According to r²SCAN, cadmium mercury sulfide (CdHg5S6) in P31m has a ρ_calc of 6.974 g/cm³, an average nearest-neighbor distance of 2.556 angstrom, a length of lattice vector a of 7.255 angstrom, a cell parameter along the c axis of 6.830 angstrom, an average distance from Cd to its 4 nearest neighbors of 2.547 angstrom and an average distance from Hg to its 4 nearest neighbors of 2.567 angstrom. According to LDA, Hf3W3C2N4 in P321 has a ρ_calc of 15.09 g/cm³, an average nearest-neighbor distance of 2.185 angstrom, a length of lattice vector a of 5.078 angstrom, a cell parameter along the c axis of 5.752 angstrom, an average distance from N to its 6 nearest neighbors of 2.223 angstrom and an average distance from C to its 6 nearest neighbors of 2.223 angstrom. According to PBE, HfTiSi2O8 in P1 has a ρ_calc of 2.904 g/cm³, an average nearest-neighbor distance of 1.715 angstrom, a unit-cell parameter b of 5.343 angstrom, a cell parameter along the c axis of 9.541 angstrom, an average distance from Ti to its 4 nearest neighbors of 1.814 angstrom and an average distance from Hf to its 4 nearest neighbors of 1.944 angstrom. According to PBEsol, Cu4BiP3S4 in Pm has a ρ_calc of 5.100 g/cm³, an average nearest-neighbor distance of 2.216 angstrom, a length of lattice vector a of 5.230 angstrom, a unit-cell parameter b of 3.758 angstrom, a cell parameter along the c axis of 11.33 angstrom and a β (conventional cell) of 90.35 degrees. At the PBE level, ordered Zr0.5Ti1.5S3O in Amm2 shows a ρ_calc of 3.501 g/cm³, an average nearest-neighbor distance of 2.178 angstrom, a length of lattice vector a of 6.520 angstrom, a unit-cell parameter b of 8.317 angstrom, a cell parameter along the c axis of 8.032 angstrom and an average distance from O to its 3 nearest neighbors of 2.037 angstrom. At the PBE level, indium scandium aluminum nitride (InSc3Al2N6) in Cm shows a ρ_calc of 4.041 g/cm³, an average nearest-neighbor distance of 1.990 angstrom, a length of lattice vector a of 12.05 angstrom, a unit-cell parameter b of 3.408 angstrom, a cell parameter along the c axis of 7.910 angstrom and a β (conventional cell) of 101.3 degrees. According to PBE, Sr4Fe2NiPtO12 in I4/mmm has a ρ_calc of 6.351 g/cm³, an average nearest-neighbor distance of 2.075 angstrom, a length of lattice vector a of 5.536 angstrom, a cell parameter along the c axis of 15.49 angstrom, an average distance from Ni to its 6 nearest neighbors of 1.966 angstrom and an average distance from Pt to its 6 nearest neighbors of 1.985 angstrom. According to PBE, ordered Hf0.5Zr1.5CN in C2 has a ρ_calc of 8.383 g/cm³, an average nearest-neighbor distance of 2.305 angstrom, an average distance from N to its 6 nearest neighbors of 2.327 angstrom and an average distance from C to its 6 nearest neighbors of 2.313 angstrom. According to PBE, ordered LiGeTa0.5Nb0.5O5 in P2_1/m has a ρ_calc of 4.879 g/cm³, an average nearest-neighbor distance of 1.817 angstrom, a length of lattice vector a of 7.636 angstrom, a unit-cell parameter b of 6.782 angstrom, a cell parameter along the c axis of 7.794 angstrom and a β (conventional cell) of 90.01 degrees. At the r²SCAN level, yttrium scandium aluminum nitride (YScAl2N4) in Pmmm shows a ρ_calc of 4.585 g/cm³, an average nearest-neighbor distance of 2.184 angstrom, a length of lattice vector a of 3.137 angstrom, a unit-cell parameter b of 4.465 angstrom, a cell parameter along the c axis of 6.305 angstrom and an average distance from Sc to its 6 nearest neighbors of 2.183 angstrom. When Cu3TaSe4 (P-43m) is measured, a = 5.664 Å (powder). At the PBEsol level, copper tantalum selenide in P-43m shows a ρ_calc of 6.493 g/cm³, an average nearest-neighbor distance of 2.434 angstrom, a length of lattice vector a of 5.602 angstrom and an average distance from Se to its 4 nearest neighbors of 2.435 angstrom. At the r²SCAN level, ordered Rb0.5K0.5Sr3 in P-6m2 shows a ρ_calc of 2.180 g/cm³, an average nearest-neighbor distance of 4.352 angstrom, a length of lattice vector a of 8.887 angstrom, a cell parameter along the c axis of 7.243 angstrom and an average distance from Sr to its 12 nearest neighbors of 4.434 angstrom. At the PBE level, Ca4Si6BC in R3 shows a ρ_calc of 2.654 g/cm³, an average nearest-neighbor distance of 2.324 angstrom, a length of lattice vector a of 8.447 angstrom, a cell parameter along the c axis of 10.68 angstrom, an average distance from C to its 3 nearest neighbors of 1.950 angstrom and an average distance from B to its 3 nearest neighbors of 2.076 angstrom. According to PBEsol, Ti4Ge2Ni5Si in C2 has a ρ_calc of 6.952 g/cm³, an average nearest-neighbor distance of 2.425 angstrom, a length of lattice vector a of 8.999 angstrom, a unit-cell parameter b of 7.734 angstrom, a cell parameter along the c axis of 4.539 angstrom and a β (conventional cell) of 95.46 degrees. At the r²SCAN level, ordered Zr0.5Hf0.25Ti0.25O2 in P1 shows a ρ_calc of 6.537 g/cm³, an average nearest-neighbor distance of 1.987 angstrom, a length of lattice vector a of 5.071 angstrom, a unit-cell parameter b of 5.084 angstrom, a cell parameter along the c axis of 5.343 angstrom and an average distance from Ti to its 5 nearest neighbors of 1.951 angstrom. According to rVV10, Pb4S3O in Pm has a ρ_calc of 7.364 g/cm³, an average nearest-neighbor distance of 2.673 angstrom, a length of lattice vector a of 5.993 angstrom, a unit-cell parameter b of 5.884 angstrom, a cell parameter along the c axis of 6.017 angstrom and a β (conventional cell) of 91.01 degrees.